Calculated properties

Formula	Symmetry	System	Functional	Remark	Result	experiment
cubic Al1 Ge1 La1 O6 Ti1	F-43m, #216	-	PBE	-	E_form -2.7 eV atom⁻¹	-
trigonal Ru3Co6Cu5 intermetallic	P3m1, #156	-	PBEsol	-	atomic volume 12 Å^3/atom	-
tetragonal sodium bismuth zirconium oxide NaBiZr2O6	P4/mmm, #123	-	PBEsol	-	theoretical density 6.161 g/cc; avg. NN distance rNN 2.208 angstrom; a-axis lattice constant 4.081 angstrom; unit cell dimension c 8.261 angstrom; average distance from the Zr site to its 6 nearest neighbors 2.062 angstrom	-
Mg2NiAs2O8	P21/c	-	r²SCAN	-	maximum spin magnetic moment on a single atom 1.720 μB	-
trigonal indium gallium aluminum nitride InGa4AlN6	P3m1, #156	-3% axial strain in the [0001] direction	PBEsol	-	mean strain normal to the load axis 0.720 %	-
orthorhombic ordered PbHf0.5Ti0.5O3	Imm2, #44	-	PBEsol	without LO-TO splitting	maximum zone-center phonon frequency (no LO-TO splitting) 810 1/cm	-
tetragonal iron monosulfide	-	fixed FeSe cell	rVV10	doubtful	DOS within ~0.2 eV of EF 0.532 states/eV per atom; average band velocity magnitude at EF 2.937 10⁵ m/s; Voigt–Reuss–Hill shear modulus 18.09 GPa; E_Hill 42.76 GPa; single-crystal elastic constant C11 122.0 GPa; single-crystal elastic constant C12 61.27 GPa	-
orthorhombic Br1 Cl5 Na6	Cmmm, #65	(010)-plane biaxial strain: -1.5%	rev-vdW-DF2	-	hole effective mass mh* harmonically averaged over directions 1.291 m_0	-
tetragonal I2 Li2 Na2 O1	I4/mmm, #139	-	PBEsol+D3	-	calculated direct gap Eg,dir 3.396 eV	-
kochkarite (PbBi4Te7)	-	(0001)-plane biaxial strain: -0.75%	PBE+D3(BJ)	-	out-of-plane strain ε⊥ for the (0001) orientation 0.808 %	-
monoclinic indium gallium aluminum phosphide In2GaAl3P6	Cm, #8	+2% axial strain in the [010] direction	GFN1-xTB (tight binding)	-	atomic volume 23 Å^3/atom	-
Li2TaNbO6	R3	+1% uniaxial strain along [0001]	PBEsol	-	mean strain normal to the load axis -0.280 %	-
monoclinic ordered Mg0.75Cd0.125Zn0.125Se	C2/m, #12	-	PBE	-	atomic volume 21 Å^3/atom	-
hexagonal platinum nickel silicide PtNiSi	P6_3/mmc, #194	at 5 GPa	PBE	-	density of states at the Fermi level 0.602 states/eV per atom	-
hexagonal BN (boron nitride)	P-6m2, #187	-	HSE03	-	calculated direct gap Eg,dir 5.570 eV	BN (hexagonal (layered), P63/mmc): smallest direct gap = 6.42 eV (film, 300 K, photocurrent excitation spectroscopy)
cubic Cu2O (red copper oxide)	Pn-3m, #224	(110)-plane biaxial strain: +2.4%	PBEsol+D3(BJ)	-	hole effective mass mh* harmonically averaged over directions 0.301 m_0; strain energy 0.424 meV/atom; mean in-plane stress σ∥ (positive = tensile) 0.297 GPa	unstrained Cu2O (Pn-3m): hole mass = 0.56 m_e